First-principles data

compound, symmetry, system, theory, remark, result, observed
alpha′-Ag3In, -, "neutral Vac_{In}, Ag-rich environment, 32 atoms per supercell", MACE-MPA-0 (machine-learned potential), -, formation energy 0.72 eV, -
HfTaC2, R-3m, "(11-20) surface, 9.6 Å film", MACE-MPA-0 (machine-learned potential), -, surface energy σ 3.01 J/m^2, -
FeCoNi, P2/m, "(001) surface, 12.2 Å film", vdW-DF, -, computed band gap 0.00 eV, -
rhenium boride Re2B, #140, "Fe_{Re}, substitution level 1/16", r²SCAN, doubtful: it includes the strain energy of another functional's geometry, substitutional energy 0.52 eV, -
ordered In0.75Al0.25N, #156, -, GGA-PBEsol, -, atomic volume 14.2 Å³ per atom, -
calcite-type AlBO3, -, "Zn substituting for B, 1 in 8", r²SCAN, -, substitutional energy 6.60 eV, -
HfSSe, #156, -, GGA-PBE, doubtful: it includes the strain energy of another functional's geometry, formation energy per atom -1.48 eV/atom, -
In3Se2S, -, sheet, HSE06@PBE, -, EA 3.99 eV, -
hexagonal lanthanum(III) oxide, -, "N_{O} (6-fold site), substitution level 1/18", GGA-PBE, -, net spin magnetisation per cell 1 μ_B, -
ordered In0.25Ga0.75As(010), #8, 10.4 Å thick film, revTPSS, -, computed band gap 1.07 eV, "In0.25Ga0.75As (alloy, F-43m): band gap 1.18 eV (film, strained on GaAs, optical measurement)"
tin silicide SnSi2, #8, "neutral Vac_{Si} (next to 1 Si and 3 Sn), Sn-rich environment, 30 atoms per supercell", GGA-PBEsol, doubtful: it includes the strain energy of another functional's geometry, formation energy 2.17 eV, -
WVS3Se, #156, "neutral Va_{S} (site 3 of 3), relative to the pure elements, supercell of 24 atoms", r²SCAN, doubtful: it includes the strain energy of another functional's geometry, formation energy 1.89 eV, -
Co2GeSi, P21, "(001) surface, 4.6 Å film", GGA-PBEsol, doubtful: it includes the strain energy of another functional's geometry, surface energy σ 2.16 J/m^2, -
SiGe2N4(010), #11, 4.5 Å thick film, PBE0@PBE, -, computed direct band gap 2.597 eV, -
MoSi2-type Au2Al(001), #139, 13.1 Å thick film, r²SCAN, -, N(E) within ~0.2 eV of EF 0.255 states/eV per atom, -
ordered Sn0.125Si0.875, #35, "neutral Cu_{i}, Sn-rich environment, 24 atoms per supercell", PET-OMat-S (machine-learned potential), -, formation energy 1.08 eV, -
Fe-Sn compound Fe3Sn, #194, "neutral Vac_{Fe}, supercell of 24 atoms", GGA-PBEsol, -, mean outward displacement of first-shell atoms from the defect site -0.015 Å; maximum host-atom displacement Δr_max 0.137 Å, -
Au-Cu-Sn compound AuCuSn2, -, "(10-10) slab, thickness of about 7 Å, with substitution of the outermost Sn by Sb", r²SCAN, -, N(E) within ~0.2 eV of EF 0.338 states/eV per atom, -
tantalum disilicide (TaSi2), #139, -, CHGNet 0.3.0 (machine-learned potential), -, atomic volume 14.7 Å³ per atom, TaSi2 (P6422): volume 14.47 Å³/atom (diffraction)
CuAgTi3TeP6O24, #146, -, r²SCAN, doubtful: the cell and its end members may not have kept one structure, "E_mix (ref. Cu2Ti3TeP6O24 and Ag2Ti3TeP6O24, both R3) 4.763 meV atom⁻¹", -
ordered Hf0.5Ti0.5N, #10, "neutral Vac_{Ti} (site 2 of 2), relative to the pure elements, supercell of 24 atoms", r²SCAN+rVV10, doubtful: it includes the strain energy of another functional's geometry, formation energy 2.38 eV, -
YCo2B2, I4/mmm, "(101) surface, 13.3 Å film", GGA-PBEsol, -, N(E) within ~0.2 eV of EF 0.469 states/eV per atom, -
ordered W0.5Mo0.5O3, #38, "atomically thin sheet, 2-layer slab", rev-vdW-DF2, -, mean nearest-neighbour distance 1.810 Å; distance between the outermost atomic planes 13.64 Å; mean spacing of neighbouring layers 7.256 Å, -
niobium vanadium oxide NbVO5, #8, "(010) surface, 3.7 Å thick film", GGA-PBEsol, -, surface energy σ 0.51 J/m^2, -
InAs, -, "(110) film, about 13 Å thick", GGA-PBEsol, -, EA 4.31 eV, -
TiSi, -, "(001) film, about 10 Å thick, with Sn for the outermost Si", GGA-PBE, -, E_vac − EF 3.94 eV, -
cubic lanthanum aluminum oxide, -, -, HSE06@PBE, -, computed band gap 5.16 eV, "LaAlO3 (perovskite, R-3c): band gap 5.6 eV"
Co-Cu compound CoCu2, #12, -, MACE-MPA-0 (machine-learned potential), -, bulk modulus B0 149 GPa, -
rock-salt zirconium mononitride, -, -, r²SCAN, -, N(E) within ~0.4 eV of EF 0.322 states/eV per atom; polycrystalline shear modulus in the Voigt-Reuss-Hill approximation 159.6 GPa; isotropic Young's modulus in the Voigt–Reuss–Hill (VRH) scheme 398.6 GPa; stiffness matrix element C11 568.9 GPa; stiffness matrix element C12 112.4 GPa; stiffness matrix element C44 125.2 GPa, "shear modulus 159 GPa (NaCl type), Young's modulus 510 GPa (fcc), C11 471 GPa (rock salt), C12 88 GPa (295 K, neutron scattering), C44 138 GPa (rock salt)"
rock-salt tin monotelluride, #225, "Br_{Te}, substitution level 1/16", DFT-LDA, doubtful: it includes the strain energy of another functional's geometry, substitutional energy -0.20 eV, -
lonsdaleite-type elemental tin(0001), -, 3.9 Å thick hydrogen-passivated film, DFT-LDA, -, EA 4.73 eV, -
CoNiP2, Pmma, -, GGA-PBE, -, N(E) within ~0.4 eV of EF 0.574 states/eV per atom, -